Calculations on Hf11Al3B16 in P-6m2 with r²SCAN yield a bulk elastic modulus of 197 GPa.
With r2SCAN+rVV10, we obtain for parkerite-type Ni3Bi2S2 a bulk elastic modulus of 74 GPa.
Calculations on the Ir-Pt compound Ir2Pt in No. 164 with r²SCAN yield a bulk elastic modulus of 336 GPa.
With r2SCAN+rVV10, we obtain for Ni3GeBi in No. 187 a bulk elastic modulus of 144 GPa.
Calculations on Sr3V2O8 in R-3m with r2SCAN+U yield a bulk elastic modulus of 91 GPa.
Calculations on Rb2CoAs2O7 in No. 113 with r2SCAN+U yield a bulk elastic modulus of 46 GPa.
With r²SCAN, we obtain for CsIr2Al9 in I41/amd a bulk elastic modulus of 93 GPa.
Calculations on the niobium vanadium carbide Nb5VC3 in No. 157 with r²SCAN yield a bulk elastic modulus of 230 GPa.
With PBEsol, we obtain for cubic antiperovskite La3AlN a bulk elastic modulus of 72 GPa.
With r2SCAN+U, we obtain for NiGeTeO6 in No. 149 a bulk elastic modulus of 160 GPa.
Calculations on Nb4Ge3 in I-43d with PBEsol yield a bulk elastic modulus of 179 GPa.
Experimentally, MgAl2O4 (cubic, Fd-3m) has a bulk modulus of 197.9 GPa. Calculations on MgAl2O4 in P3m1 with r²SCAN yield a bulk elastic modulus of 196 GPa.
Calculations on Mg2Al2Si6C7O3 in P-3m1 with r2SCAN+rVV10 yield a bulk elastic modulus of 202 GPa.
With r²SCAN, we obtain for the titanium platinum boride Ti5Pt2B8 in No. 164 a bulk elastic modulus of 237 GPa.
With r²SCAN, we obtain for the Ni-Cu-Zn compound NiCu4Zn in No. 51 a bulk elastic modulus of 165 GPa.
In experiments on LaTe (Fm-3m), the bulk modulus is 60.6 GPa. With r²SCAN, we obtain for rock-salt LaTe a bulk elastic modulus of 58 GPa.
With r²SCAN, we obtain for BiBAsO3(BO3) in No. 198 a bulk elastic modulus of 58 GPa.
With r²SCAN, we obtain for the magnesium titanium oxide MgTi3O7 in No. 2 a bulk elastic modulus of 180 GPa.
With r²SCAN, we obtain for Ba5Ru2O9I2 in No. 194 a bulk elastic modulus of 40 GPa.
Calculations on MgSc6C2O6 in No. 225 with r²SCAN yield a bulk elastic modulus of 176 GPa.
With r²SCAN, we obtain for NaGdGe38Se8S32 in No. 1 a bulk elastic modulus of 21 GPa.
With r²SCAN, we obtain for Ta5W17GeSb in No. 99 a bulk elastic modulus of 275 GPa.
Calculations on β-SeO2 in No. 26 with r2SCAN+rVV10 yield a bulk elastic modulus of 31 GPa.
Calculations on Mg4In5 in Cmmm with r2SCAN+rVV10 yield a bulk elastic modulus of 49 GPa.